Computed values

rev-vdW-DF2 gives HgPSeS2 (P-1) a theoretical density of 5.23 g cm⁻³ and an energy above the lowest-energy combination of other phases of -2 meV atom⁻¹. r²SCAN+rVV10, for the best-conducting or the mean polarisation gives CrB-type HfAl (wavelength: 633, thickness: 10) a lowest plasmon energy (best-conducting or mean polarization) of 17.27 eV. r2SCAN meta-GGA predicts that Nb3PdAu (I4mm, #107) has a V/N of 17.2 Å^3/atom. r2SCAN meta-GGA predicts that Ba2TaN3 (C2/c) has a maximum eigenvalue of the hole effective-mass tensor of 5.86 m0, a splitting between the top two valence bands at the VBM of 0.06 eV, a min[E_CB2(k) − E_CB1(k)] for k near the CBM of 0.13 eV, a minimum VB1–VB2 splitting over states near the VBM of 0.00 eV, a magnitude of the exchange splitting of the conduction band edge of 0.00 eV and an abs(E_v↑ − E_v↓) of 0.00 eV. DFT (PBEsol) gives cubic CaZrF6 (Fm-3m) (compare: mixture) a DFT energy gap at the PBEsol level of 7.01 eV. r2SCAN meta-GGA gives Mg5In (R32, #155) a bulk resistivity at room temperature of 8.3 uOhm cm. r²SCAN with independent particles and HSE06's gap predicts that Zn3Al4Zr3N10 (R3m, #160) (gap: HSE06, wavelength: 589, thickness: 500) has a difference in optical absorption threshold between polarizations of 0.01 eV, an α at λ = 589 nm of 0.00 per μm, a photovoltaic efficiency limit for an absorber thickness of 500 nm of 0.9 % and an ε_∞ (IPA) of 5.99. r²SCAN+rVV10 predicts that Tl2MgCl4 (I4/mmm, #139) has a V/N of 27.1 Å^3/atom. the Bethe-Salpeter equation (on r²SCAN's bands) gives Ba3TiS5 (I4/mcm, #140) a lowest singlet exciton binding energy from the Bethe–Salpeter equation of 0.243 eV and an energy of the first non-dark singlet exciton relative to the lowest singlet of 175 meV. r²SCAN+rVV10 predicts that Cs2Pd3Si3 (C2, #5) has a magnetic moment per atom of 0.00 μ_B/atom. r2SCAN meta-GGA predicts that LaY2Si (R-3m) has a V/N of 33.2 Å^3/atom. DFT (PBEsol) gives HfZnAl2 (P4/mmm) a smallest principal value of the phonon-limited resistivity tensor at 300 K of 5.67 uOhm cm, an electrical resistivity anisotropy ratio (max/min) of 1.21, a resistivity due to phonon scattering at 77 K, calculated with Ziman's formula of 0.81 uOhm cm, a phonon-limited TCR at 300 K of 0.38 % per K, a Drude scattering time τ at 300 K of 22.9 fs and a plasma frequency (PBEsol) of 5.78 eV. r²SCAN+rVV10 predicts that DySCl (Pmmn, #59) has a theoretical density of 4.84 g cm⁻³ and an energy above the lowest-energy combination of other phases of 21 meV atom⁻¹. r2SCAN meta-GGA predicts that olivine-type Mg2SiS4 has a high-frequency relative permittivity of 4.62, a frequency of the lowest-lying optic mode at the zone centre of 70 1/cm, a highest phonon frequency at Γ with the non-analytical term correction of 594 1/cm and an average frequency ω_avg of the polar lattice vibrations of 236 1/cm. r2SCAN meta-GGA predicts that ZrMo (Pm-3m) has a calculated electronic band gap of 0.00 eV. r2SCAN meta-GGA predicts that Aurivillius-phase barium bismuth tantalate (I4/mmm, #139) has a maximum eigenvalue of the hole effective-mass tensor of 40.46 m0, a splitting between the top two valence bands at the VBM of 0.02 eV, a smallest splitting between the lowest and next conduction bands near the conduction band minimum of 0.00 eV and a minimum VB1–VB2 splitting over states near the VBM of 0.00 eV. DFT (PBEsol) gives ZnAl (P-6m2, #187) a theoretical density of 4.99 g cm⁻³ and an electronic DOS g(E_F) of 0.36 per eV per atom. r²SCAN+rVV10 predicts that Sr3Ag2 (R-3) has a charge-current spin polarization P_j (majority spin positive) of 0.0 %, an rms Fermi velocity of 3.48 10⁵ m/s, a lowest Drude plasma frequency in any crystal direction of 2.15 eV, a resistivity–MFP product of 32.8 10⁻¹⁶ Ω m², a minimum ρλ over the transport axes of 26.3 10⁻¹⁶ Ω m² and a product of bulk resistivity and mean free path along the least favourable axis of 37.4 10⁻¹⁶ Ω m². isotropic Eliashberg theory in PBEsol gives BaCu2P2 (I4/mmm, #139) a superconducting critical temperature T_c from the isotropic Eliashberg equations of 1.1 K. r²SCAN+rVV10 gives CaHg5TlF (P4/nmm) a charge-current spin polarization P_j (majority spin positive) of 0.0 %, an rms Fermi velocity of 7.41 10⁵ m/s, a lowest Drude plasma frequency in any crystal direction of 0.92 eV, a resistivity–MFP product of 18.9 10⁻¹⁶ Ω m², a minimum ρλ over the transport axes of 12.9 10⁻¹⁶ Ω m² and a product of bulk resistivity and mean free path along the least favourable axis of 255.9 10⁻¹⁶ Ω m². r²SCAN+rVV10 gives Bi13O20 (R3) a V/N of 16.2 Å^3/atom. Experimentally, Bi13O20 (I23) has a volume of 16.32 Å³/atom (diffraction). r2SCAN meta-GGA gives magnesium hexafluorostannate (R-3, #148) a high-frequency relative permittivity of 2.08. r2SCAN meta-GGA predicts that SrRh3B2 (P6/mmm, #191) has a bulk resistivity at room temperature of 12.2 uOhm cm. r2SCAN meta-GGA predicts that Zr2Nb3Se (P4/nmm, #129) has an enthalpy of formation of -0.43 eV/atom.